Calculated properties

With GGA-PBEsol, we obtain for HfNb₃O₈ [Cmmm] (ε = +1.6% along [100], all other strain components zero) a theoretical band gap E_g of 0.0 eV.
Calculations on Sr₂HfSnO₆ [I4/m] (biaxially strained by +3% in the (001) plane) with RPBE yield a theoretical band gap E_g of 3.9 eV.
Calculations on ScTiInC [P6̄m2] with GGA-PBE yield a theoretical band gap E_g of 0.0 eV.
Calculations on low cristobalite (silica) with PBE0 yield a theoretical band gap E_g of 8.1 eV. When SiO2 (α-quartz, P3121) is measured, the band gap is 8.9 eV.
With HSE06+D3(BJ), we obtain for Li2O [Fm-3m] (+2.4% biaxial strain in the (110) plane) a theoretical band gap E_g of 6.5 eV. In the lab, unstrained Li2O (Fm-3m) shows a band gap of 8.0 eV.
With GGA-PBEsol, we obtain for Nb₂CrMnP₂ [Pmn2₁] (sheared by +3% between the [100] and [010] axes) a theoretical band gap E_g of 0.0 eV.
Calculations on CuAu-ordered Ga₂AsSb with HSE06 hybrid DFT yield a theoretical band gap E_g of 0.7 eV. When GaAs0.5Sb0.5 (alloy, F-43m) is measured, the band gap is 0.81 eV.
With PW91, we obtain for Ni₂AuSn [Fm3̄m] a theoretical band gap E_g of 0.0 eV.
With GW (G0W0 from PBE), we obtain for InAlPSb [Pmm2] (+2.25% strain applied along the [100] axis) a theoretical band gap E_g of 0.8 eV.
Calculations on lithium hafnate (Li₂HfO₃) [C2/c] with HSE06 hybrid DFT yield a theoretical band gap E_g of 6.0 eV.
With HSE06@PBE, we obtain for a sheet of HfSSe (+3.2% uniaxial strain along a shortest lattice vector) a theoretical band gap E_g of 1.6 eV.
With GGA-PBE, we obtain for AgMg₃ [P6₃/mmc] (using the AgPb₃ cell parameters) a theoretical band gap E_g of 0.0 eV. In the lab, unstrained AgMg3 (phase not stated) shows a band gap of 0 eV (metallic, no gap).
With HSEsol, we obtain for germania (GeO₂) [I4̄m2] a theoretical band gap E_g of 5.5 eV. In the lab, GeO2 (rutile, P42/mnm) shows a band gap of 4.6 eV (single crystal, spectroscopic ellipsometry).
With optB88-vdW, we obtain for In₂GaAl₃N₆ [Cm] a theoretical band gap E_g of 1.8 eV.
Calculations on a sheet of MoSSe (+1.6% uniaxial strain in its plane, at right angles to a shortest lattice vector) with HSE06@PBE yield a theoretical band gap E_g of 2.2 eV.
Calculations on TaTiO₄ [Cmmm] (using the TaNbO₄ cell parameters) with DFT-LDA yield a theoretical band gap E_g of 0.0 eV.
With HSE06@PBE, we obtain for MgCdCl₂Br₂ [Cm] a theoretical band gap E_g of 4.5 eV.
Calculations on HfTi₃O₈ [Cmmm] (biaxially strained by -3% in the (100) plane) with optB88-vdW yield a theoretical band gap E_g of 2.0 eV.
With GGA-PBEsol, we obtain for a sheet of SnGeSe2 (+3.2% uniaxial strain in its plane, at right angles to a shortest lattice vector, other dimensions held) a theoretical band gap E_g of 0.9 eV.
Calculations on Ba₂CaAs₂ [Cmc2₁] (biaxially strained by +1.2% in the (001) plane) with GLLB-SC yield a theoretical band gap E_g of 2.2 eV.
With HSE06@PBE, we obtain for disilicon dinitride oxide (Si₂N₂O) [Cmc2₁] (biaxially strained by +3% in the (001) plane) a theoretical band gap E_g of 6.1 eV.
With DFT-LDA, we obtain for 1T-niobium ditelluride [P3̄m1] (sheared by +2.25% between the [11̄00] and [0001] axes) a theoretical band gap E_g of 0.0 eV. In experiments on unstrained NbTe2 (C2/m), the band gap is 0 eV (a metal, no gap).
Calculations on graphite (C) [P63/mmc] (-2.4% biaxial strain in the (0001) plane) with rSCAN yield a theoretical band gap E_g of 0.0 eV. Measurements on unstrained C (graphite, P63/mmc) find a band gap of 0.0 eV (0 K).
With mBJ, we obtain for LuGa₃O₆ [Cm] a theoretical band gap E_g of 4.5 eV.
With HSE06@PBE, we obtain for Ge3Si3N8 [P-6] a theoretical band gap E_g of 4.8 eV.
Calculations on InGaN₂ [P6₃mc] with GW (G0W0 from PBE) yield a theoretical band gap E_g of 0.8 eV. When In0.5Ga0.5N (alloy, wurtzite, P63mc) is measured, the band gap is 1.75 eV (film, 295 K, optical absorption).
With revPBE, we obtain for YAl₃O₆ [C2/m] (biaxially strained by -0.75% in the (001) plane) a theoretical band gap E_g of 4.6 eV.
Calculations on ZrC2 [I41/amd] with revTPSS yield a theoretical band gap E_g of 0.0 eV.
Calculations on BeSc₂P₂S [P6̄m2] (at p = 3 GPa) with GGA-PBEsol yield a theoretical band gap E_g of 0.2 eV.
With GGA-PBEsol, we obtain for In4Al2As5Sb [Cm] (+2% biaxial strain in the (100) plane) a theoretical band gap E_g of 0.0 eV.
Calculations on Mo₂S₃Se [P3m1] (-3% strain applied along the [11̄00] axis) with HSEsol yield a theoretical band gap E_g of 1.2 eV. As measured, Mo2S3Se (alloy, P63/mmc) has an optical gap of 1.79 eV (1 layer, photoluminescence).
Calculations on GaAlAs2 [P3m1] with PBE0@PBE yield a theoretical band gap E_g of 2.1 eV.